[MACE-MPA-0 (machine-learned potential)] Ta3W2Mo3 (Immm), +2.4% uniaxial strain along [010]: volume per atom = 16.8 Å³ per atom
[PET-OMat-S (machine-learned potential)] WIr5 (Amm2): volume per atom = 14.7 Å³ per atom
[DFT (PBEsol)] tetragonal Nb3Pd2 (I4/mmm): volume per atom = 16.1 Å³ per atom
[MS1] trigonal MgCdS2 (P3m1), +1% isotropic strain within the (10-10) plane: volume per atom = 24.5 Å³ per atom
[GFN1-xTB (tight binding)] InGa4P4Sb (Imm2), -2% biaxial strain in the (001) plane: volume per atom = 23.5 Å³ per atom
[DFT (PBEsol)] rhombohedral AmBi (R-3m): volume per atom = 32.4 Å³ per atom
[DFT (r2SCAN)] tetragonal Ta4Ir5Bi5 (I-4): volume per atom = 22.3 Å³ per atom
[hybrid DFT (HSE06)] tetragonal LiCdBN2 (I-4m2): volume per atom = 14.7 Å³ per atom
[DFT (PBEsol)] orthorhombic Pd5Bi (Cmme): volume per atom = 16.0 Å³ per atom
[DFT (PBEsol)] rhombohedral Cd4S3 (R-3m): volume per atom = 20.7 Å³ per atom
[DFT (PBEsol)] rhombohedral Ti2InN (R3m), -1.5% isotropic strain within the (11-20) plane: volume per atom = 13.8 Å³ per atom
[SevenNet-0+D3(BJ) (machine-learned potential)] orthorhombic C5H7Br2N5 (Pnma): volume per atom = 11.5 Å³ per atom
[AM05] tetragonal Ta2FeZn (P4/mmm): volume per atom = 14.6 Å³ per atom
[rVV10] monoclinic C12H4Br4O2 (P2_1/c), under 4 GPa pressure: volume per atom = 12.3 Å³ per atom [experiment: C12H4Br4O2 (P21/c) at ambient pressure: volume = 14.55 Å³/atom (100 K, diffraction)]
[PET-OMat-S (machine-learned potential)] rhombohedral Fe2Co2Al (R-3m): volume per atom = 11.6 Å³ per atom
[PET-OMat-S (machine-learned potential)] cubic Sr4Ga6O12S (I-43m), +0.75% isotropic strain within the (001) plane: volume per atom = 19.2 Å³ per atom